Calculated properties

Task: estimate the PBEsol result for CsRbLi2S2 (P4mm).
Answer: polarization-averaged long-wavelength refractive index 2.031 and extraordinary minus ordinary refractive index -0.048

Q: What does PET-OMAD-S (machine-learned potential) give for kesterite Ag$_{2}$ZnSiSe$_{4}$?
A: The mean atomic volume is 23.5 Å³ per atom.

Task: estimate the HISS+SOC result for AgAu$_{2}$Al (#194).
Answer: calculated bandgap 0.00 eV

Task: estimate the EAM (force field) result for Ti$_{2}$TaMo$_{3}$ (#10).
Answer: Hill shear modulus 81.01 GPa, E$_{VRH}$ 212.0 GPa, isotropic Poisson ratio (VRH) 0.309, v$_{L}$ (polycrystal) 5.569 km s⁻¹, S-wave velocity of the polycrystalline material 2.930 km s⁻¹ and elastic Debye temperature θ$_{D}$ 382.7 K

Q: What does HSE06 give for HfW$_{2}$N (#65)?
A: The minimum optical phonon frequency ω$_{min}$ at the Γ point (imaginary modes negative) is 99.73 1/cm.

Q: What does PBEsol give for Ba$_{2}$CdGa$_{2}$O$_{6}$ (#12)?
A: The minimum optical phonon frequency ω$_{min}$ at the Γ point (imaginary modes negative) is -72.98 1/cm, the average ε$_{∞}$ is 4.440 and the polarization-averaged long-wavelength refractive index is 2.107.

Q: What does r2SCAN give for NiAs-type SnCu (#194) ((0001) biaxial strain, ε = -1%)?
A: The electronic density of states near the Fermi level (within about 0.2 eV) is 0.315 states/eV per atom, the Fermi-surface average of v$_{F}$ is 11.87 10⁵ m/s, the strain energy per atom is 1.997 meV atom⁻¹ and the mean in-plane normal stress in the tension-positive convention is -1.698 GPa.

Task: estimate the r2SCAN result for LaLuNb$_{2}$O$_{8}$ (#8) (biaxially strained by +2% in the (001) plane, cell otherwise fixed).
Answer: mean nearest-neighbor separation 2.008 Å, minimum first-shell distance around O 1.818 Å and longest center-to-vertex distance in the O coordination polyhedron 2.403 Å

Task: estimate the SCAN result for La2Au (P-3m1).
Answer: electronic density of states near the Fermi level (within about 0.2 eV) 1.255 states/eV per atom

Q: What does PBEsol give for M-YTaO$_{4}$ (#15) (remark: without LO-TO splitting)?
A: The maximum zone-center phonon frequency (no LO-TO splitting) is 805 1/cm.
When YTaO4 (C2/c) is measured, the highest zone-centre phonon is 825 cm⁻¹ (powder, Raman at room temperature).

Q: What does rev-vdW-DF2 give for ZnSc$_{2}$InN (#123) (constrained to the MgSc$_{2}$InN lattice)?
A: The electronic density of states near the Fermi level (within about 0.2 eV) is 0.378 states/eV per atom.

Q: What does r2SCAN give for ordered Ti$_{2}$Ni$_{2}$InSb$_{0.5}$As$_{0.5}$ (#82)?
A: The directionally averaged hole effective mass (harmonic mean) is 0.895 m_e.

Task: estimate the r2SCAN result for KAl2NbO6 (R3) (remark: doubtful).
Answer: directionally averaged hole effective mass (harmonic mean) 3.567 m_e

Task: estimate the r2SCAN result for La4Ga3Si5 (Cm).
Answer: electronic density of states near the Fermi level (within about 0.4 eV) 0.415 states/eV per atom

Task: estimate the HSE06 result for SrCrF6 (P312) (remark: doubtful).
Answer: electron band mass 6.76 m_e

Q: What does SCAN+rVV10 give for Nb$_{2}$Ni (#194)?
A: The mean atomic volume is 15.3 Å³ per atom.

Task: estimate the PET-OMat-S (machine-learned potential) result for In$_{3}$Al$_{2}$N$_{4}$As (#160).
Answer: ΔH$_{f}$ -0.27 eV/atom

Task: estimate the HSE06 result for Sc$_{2}$Zn (#139) (constrained to the Hf$_{2}$Zn lattice).
Answer: electronic density of states near the Fermi level (within about 0.2 eV) 0.596 states/eV per atom and Fermi-surface average of v$_{F}$ 3.065 10⁵ m/s

Task: estimate the MS0 result for ScIr$_{2}$AuB$_{2}$ (#65) (remark: doubtful: it includes the strain energy of another functional's geometry).
Answer: ΔH$_{f}$ -0.34 eV/atom

Task: estimate the PBEsol result for L12 TiIr$_{3}$ ((111) biaxial strain, ε = -1%).
Answer: calculated bandgap 0.00 eV

Task: estimate the r2SCAN+rVV10 result for Cu2CoIrS4 (Pm) (remark: doubtful).
Answer: directionally averaged hole effective mass (harmonic mean) 1.305 m_e

Q: What does r2SCAN give for chalcopyrite MgSiAs2 (I-42d) (+0.8% biaxial strain in the (100) plane) (remark: without LO-TO splitting)?
A: The maximum zone-center phonon frequency (no LO-TO splitting) is 389 1/cm.

Task: estimate the HSE06 result for InBiO$_{4}$ (#13) (remark: without LO-TO splitting).
Answer: maximum zone-center phonon frequency (no LO-TO splitting) 693 1/cm

Q: What does LDA give for CaMgS$_{2}$ (#123) (remark: doubtful: it includes the strain energy of another functional's geometry)?
A: The ΔH$_{f}$ is -1.90 eV/atom.